tetragonal In2CrO6 (space group I-42m, no. 121), on the lattice of In2MoO6 | r2SCAN0 | calculated Eg^dir 4.190 eV
C14H12O8S4 (space group P-1), +1.2% uniaxial strain along [100] | r2SCAN | calculated Eg^dir 0.954 eV
trigonal ordered Mg0.5Hg0.25Cd0.25Te (space group P3m1, no. 156) | LDA (VWN) | calculated Eg^dir 0.427 eV
monoclinic In5GaP4Sb2 (space group Cm, no. 8), -0.8% biaxial strain in the (001) plane | HSE06 | calculated Eg^dir 0.472 eV
rock-salt BaO (space group Fm-3m, no. 225) | PBE0 | calculated Eg^dir 4.028 eV; vs measured: smallest direct gap 3.98 eV (NaCl type, single crystal, 2 K, direct gap at X point)
hexagonal ordered Rb0.5Na0.5ScS2 (space group P-6m2, no. 187) | DD-RSH-CAM | calculated Eg^dir 4.184 eV
C6Br6 (space group P21/c) | GW (G0W0 from r2SCAN) | calculated Eg^dir 4.909 eV
PbIn2Te4 (space group I422) | HSE06 | calculated Eg^dir 1.283 eV | directional harmonic mean hole mass ⟨1/mh*⟩⁻¹ 0.515 m0
orthorhombic AgC2N3 (space group Pnma, no. 62), at 4 GPa | rMGGAC | calculated Eg^dir 3.768 eV
cotunnite (PbCl2) (space group Pnma, no. 62) | DD-RSH-CAM | calculated Eg^dir 5.734 eV; vs measured: band gap 4.86 eV (probably a direct gap, at an unstated temperature, from optical spectra, on microcrystals embedded in NaCl)
In4Al2P3Sb2As (space group R3), -1.5% biaxial strain in the (10-10) plane | GW (G0W0 from r2SCAN) | calculated Eg^dir 0.534 eV
tetragonal C24H20Si (space group P-42_1c, no. 114), +0.5% biaxial strain in the (110) plane | HSE06+D3 | calculated Eg^dir 5.175 eV | energy relative to the unstrained structure -0.062 meV per atom | avg. in-plane stress (+ = tension) 0.230 GPa
rhombohedral Sn2Ge5Te7 (space group R-3m, no. 166) | sX-LDA | calculated Eg^dir 0.310 eV
rhombohedral In5Ga2P6As (space group R3m, no. 160) | r2SCAN | calculated Eg^dir 0.540 eV
trigonal BeTe (space group P-3m1, no. 164) | GLLB-SC | calculated Eg^dir 3.778 eV; vs measured: BeTe (F-43m): smallest direct gap 4.1 eV (298 K)
triclinic Pb4H6Cl10Si4 (space group P-1, no. 2), at 4.5 GPa | HISS | calculated Eg^dir 2.539 eV